Computed values

AgLi2IrH6 (P-3m1) (-1% biaxial strain in the (0001) plane) was studied in hybrid DFT (HSE06), where its average volume per atom equals 11 A^3/atom. CrIr3 (Pm-3m) (-0.75% uniaxial strain along [111]) was studied in DFT (r2SCAN), where its average volume per atom equals 14 A^3/atom. LaEu2Al6Ge6 (P-31m) was studied in DFT (PBEsol), where its average volume per atom equals 22 A^3/atom. In experiments on unstrained ZnSiO3 (C2/c), the volume is 11.05 Å³/atom (diffraction). ilmenite-type ZnSiO3 (-1% biaxial strain in the (10-10) plane) was studied in hybrid DFT (HSE06), where its average volume per atom equals 9 A^3/atom. Within DFT (r2SCAN), SrPd2SnP (I4mm) is found to have an average volume per atom of 21 A^3/atom. Within DFT (r2SCAN), ZrIrCuIn (F-43m) is found to have an average volume per atom of 17 A^3/atom. Ti3VC3N (R3m) was studied in r2SCAN+D3(BJ), where its average volume per atom equals 10 A^3/atom. Sc4C3P (R-3m) was studied in DFT (r2SCAN), where its average volume per atom equals 14 A^3/atom. Fe5Mn3 (I4/mmm) was studied in MEAM (force field), where its average volume per atom equals 12 A^3/atom. In the lab, C23H11F5O2S2 (P-1) shows a volume of 11.21 Å³/atom (293 K, diffraction). Within PET-OMat-S+D3(BJ) (machine-learned potential), C23H11F5O2S2 (P-1) (remark: doubtful: the cell isn't fully relaxed) is found to have an average volume per atom of 11 A^3/atom. Within DFT (r2SCAN), La4ZnAg2Ga (R-3m) (R-3m order with 50% unlike pairs) is found to have an average volume per atom of 27 A^3/atom. MnPt7 (Cmmm) was studied in DFT (PBEsol), where its average volume per atom equals 15 A^3/atom. Within MACE-MPA-0 (machine-learned potential), Ag2SrO2 (P-3m1) is found to have an average volume per atom of 17 A^3/atom. In8P3Sb5 (P3m1) was studied in PET-OMAD-S (machine-learned potential), where its average volume per atom equals 31 A^3/atom. Measurements on VO2 (P21/c) find a volume of 9.79 Å³/atom (diffraction). Within PET-OMat-S (machine-learned potential), VO2 (I41/amd) is found to have an average volume per atom of 11 A^3/atom. SrLaBiZrO6 (R3) was studied in DFT (PBEsol), where its average volume per atom equals 16 A^3/atom.